Calculated properties

When tetradymite-type Sb2Te2Se (space group R-3m, #166) is calculated with GGA-PBEsol, the volume is 30 Å³ per atom. When Sb2Te2Se (R-3m) is measured, the volume is 30.32 Å³/atom (302 K, diffraction).
When K3B6O10Cl (space group R3m) is calculated with optB88-vdW, the volume is 13 Å³ per atom. When it is measured, the volume is 12.91 Å³/atom (293 K, diffraction).
When orthorhombic Sb2Se3 is calculated with rVV10, the volume is 29 Å³ per atom. In the lab, Sb2Se3 (Pnma) shows a volume of 26.92 Å³/atom (diffraction).
When hexagonal close-packed Tm is calculated with r²SCAN, the isotropic shear modulus is 33.2 GPa, the isotropic Young's modulus is 80.2 GPa, the isotropic Poisson's ratio is 0.208, the elastic constant C11 is 93.7 GPa, the elastic constant C12 is 32.3 GPa and the elastic constant C13 is 17.9 GPa. Measurements on it find a shear modulus of 30.4 GPa (hcp, 300 K), a Young's modulus of 74 GPa (CRC handbook value), a Poisson's ratio of 0.213 (298 K), a C11 of 92.5 GPa (ultrasonic velocities at room temperature) and a C12 of 33.5 GPa (ultrasonic velocities at room temperature).